Ge4Si7Sn [Cm], +2.25% strain along [010], no Poisson relaxation; PBE; calculated smallest direct gap 0.281 eV
ordered GaTe0.25Se0.25S0.5 [P3m1], (0001) in-plane biaxial strain of +1%; HSE06@PBE; calculated smallest direct gap 0.945 eV
ordered InTe0.25Se0.25S0.5, two-dimensional crystal; PBEsol+D3(BJ); calculated smallest direct gap 1.341 eV
ordered W0.5Mo0.5Se2 [P-6m2]; PBE+D3(BJ); calculated smallest direct gap 1.330 eV; vs observed: W0.5Mo0.5Se2 (alloy, P63/mmc): smallest direct gap 1.56 eV (optical absorption at room temperature)